Computed values

## Ba1 S6 Ta2 [C2/m], (100)-plane biaxial strain: -1%
HSE06 results
computed direct gap Eg,dir: 2.179 eV
reciprocal of the direction-averaged inverse hole effective mass: 0.575 mₑ
E_strained − E_unstrained: 1.578 meV atom⁻¹
average in-plane stress (σxx + σyy)/2 (tensile > 0): -0.870 GPa

## ThSF2 [Pmmn]
HSE06 results
computed direct gap Eg,dir: 4.111 eV
reciprocal of the direction-averaged inverse hole effective mass: 0.577 mₑ

## ordered Sc₀.₂₅In₀.₂₅Al₀.₅N [Cmmm], under 1.5 GPa
HSE06 results
computed direct gap Eg,dir: 3.730 eV

## Cd4Zn4Se7Te [Pmm2]
evGW@r2SCAN results
computed direct gap Eg,dir: 1.664 eV

## B2 Ca1 S4 [Cccm]
HSE06 results
computed direct gap Eg,dir: 3.319 eV

## Al1 F6 In1 Sr1 [P312], constrained to the CaInAlF₆ lattice
DD-r2SCANH results
computed direct gap Eg,dir: 6.793 eV

## C2 Si1 Ti1 [R3m]
HSE06 results
computed direct gap Eg,dir: 2.238 eV

## magnesium orthogermanate [I4̄2d], (001)-plane biaxial strain: -3%
DD-r2SCANH results
computed direct gap Eg,dir: 7.040 eV
experiment: Mg2GeO4 (spinel, Fd-3m): optical gap 5.1 eV (film, spectroscopic ellipsometry)

## Al5 As5 In1 Sb1 [Cm]
HSE06 results
computed direct gap Eg,dir: 1.722 eV

## Li1 Os1 Sn1 V1 [F4̄3m], constrained to the LiNbOsSn lattice
HSE06 results
computed direct gap Eg,dir: 1.316 eV

## Ca4SbBr5 [C2/m], +3% uniaxial strain along [010], other dimensions held
HISS results
computed direct gap Eg,dir: 2.682 eV

## triclinic tetrathiafulvalene (C₆H₄S₄), under 4.5 GPa
HSE06+D3 results
computed direct gap Eg,dir: 2.266 eV
reciprocal of the direction-averaged inverse hole effective mass: 1.623 mₑ

## Cl1 O3 Rb1 U1 [P2₁/m], +2% uniaxial deformation along [100]
r²SCAN results
computed direct gap Eg,dir: 2.110 eV

## 2H-tungsten diselenide [P6₃/mmc], strained +1.12% in shear between [11̄00] and [112̄0]
LDA results
computed direct gap Eg,dir: 1.619 eV
experiment: unstrained WSe2 (P63/mmc): smallest direct gap 1.62 eV (300 K, piezoreflectance)

## O8 Si3 Ti1 [P2/m], (001) biaxial strain, ε∥ = +1.5%, ε⊥ = 0
GGA-PBEsol results
computed direct gap Eg,dir: 1.189 eV

## orthorhombic tin selenide [Pnma], strained +6.75% in shear between [100] and [001]
r2SCANh results
computed direct gap Eg,dir: 1.532 eV
experiment: unstrained SnSe (orthorhombic layered Pmcn, Pnma): smallest direct gap 1.05 eV (300 K, polarised white-light reflection/transmission)

## C₃H₁₀Cl₂N₂O₄ [P1̄]
LDA results
computed direct gap Eg,dir: 5.355 eV

## KTlCl4 [I41/a], +4.5% biaxial strain in the (100) plane
r²SCAN results
computed direct gap Eg,dir: 2.694 eV

## Ba2HfZrF12 [C222]
PBE0-1/3 results
computed direct gap Eg,dir: 10.66 eV

## ZnCdSi2As4 [I-4]
r2SCANh results
computed direct gap Eg,dir: 1.849 eV

## C₁₁H₂₀N₂O₃ [P1], under 2 GPa
SCAN0 results
computed direct gap Eg,dir: 7.510 eV

## Bi2 O6 Ra1 [P3̄1m], constrained to the RaSb₂O₆ lattice
TASK results
computed direct gap Eg,dir: 3.232 eV

## O9 Sc1 Ta3 [Pnma]
HSE12 results
computed direct gap Eg,dir: 4.608 eV

## ordered BeSn₀.₅Ge₀.₅P₀.₅As₁.₅ [P1], under 1 GPa
HSE06 results
computed direct gap Eg,dir: 1.606 eV
reciprocal of the direction-averaged inverse hole effective mass: 0.205 mₑ

## As2 Cu1 K4 Rb1 [R3̄m]
HLE16 results
computed direct gap Eg,dir: 1.652 eV

## Lu1 Na1 O2 [I4₁/amd], constrained to the NaTbO₂ lattice
HSE06 results
computed direct gap Eg,dir: 5.276 eV

## C2H6Cl5SeTa [Cmc21], at 1 GPa
revM11 results
computed direct gap Eg,dir: 8.562 eV

## ruthenium tetroxide [C2/c], (100)-plane biaxial strain: -2%
GW (G0W0@r2SCAN) results
computed direct gap Eg,dir: 4.785 eV

## Mg1 Pb4 S5 [R3̄m], -0.5% uniaxial deformation along [112̄0]
LDA results
computed direct gap Eg,dir: 0.560 eV

## Li2Ba2SbBi [P-6m2]
HSE06 results
computed direct gap Eg,dir: 1.323 eV
reciprocal of the direction-averaged inverse hole effective mass: 0.215 mₑ

## Cl2 H5 N1 [Imm2]
DD-RSH-CAM results
computed direct gap Eg,dir: 9.166 eV

## ordered Mg₀.₅Cd₀.₅S [P4/mmm]
HSE06 results
computed direct gap Eg,dir: 2.503 eV